Calculated properties

| crystal | symmetry | system | lab value | functional | remark | cell volume per atom [A^3/atom] |
|---|---|---|---|---|---|---|
| rhombohedral InGaPAs | No. 160 | - | - | GFN1-xTB (tight binding) | - | 24 |
| orthorhombic Co3NiSi8 | No. 47 | - | - | GFN1-xTB (tight binding) | - | 14 |
| hexagonal Li2AsCl | No. 187 | at 6 gigapascals | - | PET-OMAD-S (machine-learned potential) | - | 16 |
| cubic NdS | No. 225 | - | volume 23.16 Å³/atom (diffraction) | r2SCAN | - | 24 |
| orthorhombic Cu7Co | No. 47 | - | - | PBE | - | 12 |
| α-BiF3 | - | - | volume 12.10 Å³/atom (295 K, diffraction) | PET-OMAD-S (machine-learned potential) | - | 12 |
| tetragonal GeSi5N8 | No. 82 | biaxial ε∥ = +1.6%, (001) plane | - | PET-OMat-S+D3(BJ) (machine-learned potential) | - | 10 |
| AuB3P3 | Pm | - | - | PBE | - | 17 |
| tetragonal BaBiO2Br | No. 107 | - | - | PET-OMAD-S (machine-learned potential) | - | 22 |
| orthorhombic Sr3SnTi2O9 | No. 65 | biaxial ε∥ = +1.6%, (001) plane | - | rigid-ion Morse (force field) | - | 13 |
| Mo3ReS8 | P-6m2 | +2.4% biaxial strain in the (0001) plane | - | GFN1-xTB (tight binding) | doubtful: it relaxed to a cell whose proportions differ from the given one's by over 8% | 18 |
| orthorhombic Fe2Co3Ni3 | No. 47 | biaxial ε∥ = +4.5%, (001) plane | - | PBEsol | - | 11 |